3R-NbS$_{2}$ / r²SCAN+rVV10 / magnetization M 0.00 μ_B/atom
Ni3V2O8 [Cmce] / r²SCAN+U / magnetization M 0.15 μ_B/atom
CaFeP$_{2}$O$_{7}$ [P$\bar{1}$, triclinic] / r²SCAN+U / magnetization M 0.00 μ_B/atom
AgSb$_{2}$F$_{12}$ [P$\bar{1}$, triclinic] / r²SCAN+rVV10 / magnetization M 0.00 μ_B/atom
CuZn2(AsO4)2 [P-1] / DFT (r2SCAN) / magnetization M 0.00 μ_B/atom
La4Ni3O10 [I4/mmm] / r²SCAN+U / magnetization M 0.24 μ_B/atom
LaNiIrO$_{6}$ (lanthanum nickel iridium oxide) [P312, trigonal] / r²SCAN+U / magnetization M 0.00 μ_B/atom
Li$_{2}$VO(SO$_{4}$)$_{2}$ [I4cm, tetragonal] / r²SCAN+U / magnetization M 0.00 μ_B/atom
Th2S3-type Ti$_{2}$O$_{3}$ [Pnma, orthorhombic] / r²SCAN+U / magnetization M 0.00 μ_B/atom
PdIr$_{2}$F$_{9}$ (palladium iridium fluoride) [P321, trigonal] / DFT (r2SCAN) / magnetization M 0.25 μ_B/atom
TlGdS$_{2}$ (thallium gadolinium sulfide) [R$\bar{3}$m, rhombohedral] / r²SCAN+rVV10 / magnetization M 0.00 μ_B/atom
Sc$_{3}$IrO$_{7}$ (scandium iridium oxide) [C222$_{1}$, orthorhombic] / DFT (r2SCAN) / magnetization M 0.00 μ_B/atom
Al$_{2}$TiCl$_{8}$ (aluminum titanium chloride) [C2/c, monoclinic] / r²SCAN+U+rVV10 / magnetization M 0.00 μ_B/atom
Ca$_{3}$NbO$_{6}$ (calcium niobium oxide) [R$\bar{3}$, rhombohedral] / DFT (r2SCAN) / magnetization M 0.10 μ_B/atom
M'-YbTaO$_{4}$ / DFT (r2SCAN) / magnetization M 0.17 μ_B/atom; vs experiment: saturation moment per atom 0.249 μB (M' monoclinic, powder, isothermal magnetization up to 14 T)
CoMoO6Sr2 [No. 2] / r²SCAN+U / magnetization M 0.00 μ_B/atom
NiV$_{3}$S$_{6}$ (nickel vanadium sulfide) [P$\bar{1}$, triclinic] / DFT (r2SCAN) / magnetization M 0.30 μ_B/atom
BaYFe$_{2}$O$_{5}$ (barium yttrium iron oxide) [Pmma, orthorhombic] / r²SCAN+U / magnetization M 0.00 μ_B/atom
CaCo$_{2}$P$_{2}$ (calcium cobalt phosphide) [I4/mmm, tetragonal] / DFT (r2SCAN) / magnetization M 0.28 μ_B/atom
BaMnGaF$_{7}$ (barium manganese gallium fluoride) [C2/c, monoclinic] / r²SCAN+U / magnetization M 0.00 μ_B/atom
LaCoN$_{3}$ (lanthanum cobalt nitride) [P$\bar{1}$, triclinic] / DFT (r2SCAN) / magnetization M 0.00 μ_B/atom
BiMn$_{2}$O$_{2}$(PO$_{4}$) [Pnma, orthorhombic] / r²SCAN+U / magnetization M 0.00 μ_B/atom
Na$_{2}$Cu$_{2}$Si$_{4}$O$_{11}$·2H$_{2}$O [P$\bar{1}$, triclinic] / DFT (r2SCAN) / magnetization M 0.00 μ_B/atom
CaCuMg30O32 [P4/mmm] / DFT (r2SCAN) / magnetization M 0.00 μ_B/atom
La$_{5}$V$_{3}$O$_{7}$S$_{6}$ [Pmmn, orthorhombic] / DFT (r2SCAN) / magnetization M 0.19 μ_B/atom
BiCrO3 [Pnma] / r²SCAN+U / magnetization M 0.00 μ_B/atom; vs experiment: BiCrO3 (C2/c): saturation moment per atom 0.01 μB (in a saturating field, approximate weak net moment of antiferromagnet, below 120 K)
double perovskite Ba$_{2}$YOsO$_{6}$ / DFT (r2SCAN) / magnetization M 0.00 μ_B/atom
GaSnMoO$_{6}$ (gallium tin molybdenum oxide) [P4$_{2}$nm, tetragonal] / r²SCAN+U / magnetization M 0.00 μ_B/atom
Y$_{6}$MnSi$_{2}$S$_{14}$ [P3, trigonal] / DFT (r2SCAN) / magnetization M 0.00 μ_B/atom
Sr3Co2O4Cl2 [I4/mmm] / r²SCAN+U / magnetization M 0.00 μ_B/atom
Gd$_{2}$W$_{4}$O$_{15}$ (gadolinium tungsten oxide) [P2$_{1}$/c, monoclinic] / DFT (r2SCAN) / magnetization M 0.00 μ_B/atom
Ti5Se4 [I4/m] / DFT (r2SCAN) / magnetization M 0.00 μ_B/atom